Calculated properties

## RuMoCr₂ in R3̄m
DFT-PBEsol results
near-Fermi-level density of states (DOS, window half-width ≈ 0.4 eV): 1.570 states/eV per atom
shear modulus (VRH average): 108.6 GPa
isotropic Young's modulus in the Voigt–Reuss–Hill (VRH) scheme: 289.5 GPa
C11: 433.4 GPa
C12: 215.7 GPa
C13: 215.3 GPa

## ordered Mg₀.₈₇₅Hg₀.₁₂₅O in Pmmm
DFT-r2SCAN results
formation energy: -2.60 eV atom⁻¹

## PtGeS2Se in C2/m
DFT-HSE06 results
calculated minimum direct energy gap: 1.578 eV
hole effective mass (harmonic mean over directions): 0.823 m₀

## Ni₅Co₂Fe in P2/m
DFT-r2SCAN results
near-Fermi-level density of states (DOS, window half-width ≈ 0.4 eV): 0.900 states/eV per atom
spin polarization P close to the Fermi level: -69.43 %
frequency of the highest optical mode at Γ in the computed cell: 286.4 cm⁻¹
maximum spin magnetic moment on a single atom: 3.038 μB
energy relative to the composition-weighted average of Co₃Ni₅ and Fe₃Ni₅ in their P2/m forms: -0.756 meV atom⁻¹

## thortveitite-type scandium disilicate, pressure: 6 GPa
rigid-ion Morse (force field) results
average volume per atom: 11.3 Å³ per atom
measured: Sc2Si2O7 (C2/m) at ambient pressure: volume 11.47 Å³/atom (diffraction)

## Ca₂CuO₃ (dicalcium cuprate) in Immm, uniaxial [100] strain of -3%, laterally clamped
DFT-PBEsol results
remark: without LO-TO splitting
top zone-centre optical mode: 655 cm⁻¹
measured: unstrained Ca2CuO3 (Immm): highest zone-centre phonon 670 cm⁻¹ (powder, FTIR transmission)

## Cu2Sb-type MnAlGe in P4/nmm
r2SCAN+rVV10 results
net spin moment: 0.78 μ_B/atom
measured: saturation moment per atom 0.567 μB (Cu2Sb type)

## LuNbO₄ (lutetium niobate) in P4/nbm
r2SCAN+D3(BJ)-ATM results
average volume per atom: 11.6 Å³ per atom